Computed values

[HSE06] CdSn5O6 (space group Pm): theoretical band-gap energy = 1.6 eV
[PET-OMat-S (machine-learned potential)] Ag5Ge2 (space group R-3m), +0.5% biaxial strain in the (10-10) plane: average volume per atom = 19 A^3/atom
[SevenNet-0 (machine-learned potential)] ZrNbBa₂O₆ (space group No. 123), under biaxial strain of -3% in the (100) plane: ΔE vs. the undeformed cell = 28.37 meV atom⁻¹, ⟨σ∥⟩ (tension positive) = -10.84 GPa
[r²SCAN] SnSi₄Ge₅ (space group No. 119): hole effective mass mh* harmonically averaged over directions = 0.140 m_e
[PW91] InCa (space group No. 221), +1% [111] uniaxial strain: electronic density of states near the Fermi level (within about 0.2 eV) = 0.493 states/eV per atom, mean carrier speed at the Fermi energy = 8.900 10⁵ m/s, ΔE vs. the undeformed cell = 0.658 meV atom⁻¹, axial stress under uniaxial loading (tensile positive) = 0.702 GPa
[PET-OMat-S (machine-learned potential)] AlTi₂Hf₂N₃ (space group No. 164), at 8 GPa: average volume per atom = 12 A^3/atom
[PBEsol] CuZn₄Ca (space group No. 65), under biaxial strain of +0.75% in the (001) plane: lattice parameter a = 5.307 Å, length of lattice vector b = 9.043 Å, unit-cell parameter c = 4.123 Å, density = 6.129 g/cm^3, ⟨dNN⟩ = 2.620 Å, shortest Ca–neighbor distance in the first coordination shell = 3.015 Å
[Stillinger-Weber (force field)] alpha-gallium(III) nitride, under biaxial strain of +1.2% in the (0001) plane (remark: without LO-TO splitting): top zone-centre optical mode = 855 1/cm; vs lab value: unstrained GaN (P63mc): highest zone-centre phonon = 692 cm⁻¹ (300 K, inelastic x-ray scattering)
[PBE+D3] B2 HgLa: average volume per atom = 29 A^3/atom; vs lab value: volume = 28.25 Å³/atom (diffraction)
[PBE+U] Gd3Ag4Ge4 (space group Immm): average volume per atom = 21 A^3/atom
[mBJ] ZrHfPb₂O₆ (space group No. 99): theoretical band-gap energy = 3.2 eV
[PET-OMat-S (machine-learned potential)] CoMoSi (space group No. 216): lowest zone-center optical phonon frequency (negative if imaginary) = 256.7 1/cm
[PBE] Ni₁₂TbB₆ (space group No. 166): average volume per atom = 10 A^3/atom; vs lab value: Ni12TbB6 (Cmc21): volume = 10.18 Å³/atom (diffraction)
[GW (G₀W₀@PBE)] Mg₃CTe (space group No. 221), under biaxial strain of +1.2% in the (001) plane: theoretical band-gap energy = 1.1 eV
[PBE+D3] Ga₃In₂PAs₄ (space group No. 160): polycrystalline shear modulus in the Voigt-Reuss-Hill approximation = 33.78 GPa, E_Hill = 85.38 GPa, elastic stiffness constant C11 = 110.7 GPa, elastic stiffness constant C12 = 38.06 GPa, elastic stiffness constant C13 = 30.90 GPa, elastic stiffness constant C33 = 121.0 GPa
[PBEsol] WMo2N3 (space group P-6m2), -2% uniaxial strain along [0001]: average volume per atom = 10 A^3/atom
[r²SCAN+D3(BJ)] tungsten digermanide (WGe₂) (space group No. 139): density = 12.26 g/cm^3, ⟨dNN⟩ = 2.663 Å, lattice parameter a = 3.308 Å, unit-cell parameter c = 8.145 Å, mean bond length between the Ge site and its 4 nearest neighbours = 2.679 Å; vs lab value: density = 12.1 g/cm³ (MoSi2 type, X-ray density, Ge-rich limit of homogeneity range, X-ray powder diffraction), a = 3.337, c = 8.276 Å (MoSi2 type, W-rich limit of homogeneity range, quenched from 77 kbar synthesis, X-ray powder diffraction)
[SevenNet-l3i5 (machine-learned potential)] niobium arsenide (NbAs) (space group No. 109): elastic stiffness constant C44 = 73.73 GPa, isotropic Poisson ratio (VRH) = 0.323, longitudinal sound speed in the polycrystalline material = 5.917 km/s, transverse sound velocity vt of the polycrystalline aggregate = 3.025 km/s, Debye characteristic temperature from elastic data = 386.0 K; vs lab value: Debye temperature = 450 K (Weyl semimetal phase, single crystal, calorimetric, thermal relaxation calorimetry)
[PBEsol] FeAl (space group Pm-3m), +1% uniaxial strain along [001]: average volume per atom = 12 A^3/atom; vs lab value: unstrained FeAl (Pm-3m): volume = 12.32 Å³/atom (diffraction)
[HSE06@PBE] Al₃Ga₂NP₄ (space group No. 8): theoretical band-gap energy = 1.9 eV
[SevenNet-l3i5 (machine-learned potential)] SnSi₅ (space group No. 156): polycrystalline shear modulus in the Voigt-Reuss-Hill approximation = 37.04 GPa, E_Hill = 94.27 GPa, elastic stiffness constant C11 = 122.0 GPa, elastic stiffness constant C12 = 44.60 GPa, elastic stiffness constant C13 = 40.17 GPa, elastic stiffness constant C33 = 127.7 GPa
[PBEsol] HfTiCN (space group No. 160), +2.4% [11̄00] uniaxial strain: electronic density of states near the Fermi level (within about 0.2 eV) = 0.308 states/eV per atom, mean carrier speed at the Fermi energy = 6.379 10⁵ m/s
[PBEsol] Ga₄InP₃As₂ (space group No. 160), under biaxial strain of +1% in the (101̄0) plane: average volume per atom = 22 A^3/atom
[LDA] HgZnSeTe (space group R3m): polycrystalline shear modulus in the Voigt-Reuss-Hill approximation = 20.01 GPa, E_Hill = 53.66 GPa, elastic stiffness constant C11 = 87.68 GPa, elastic stiffness constant C12 = 42.16 GPa, elastic stiffness constant C13 = 37.51 GPa, elastic stiffness constant C33 = 96.28 GPa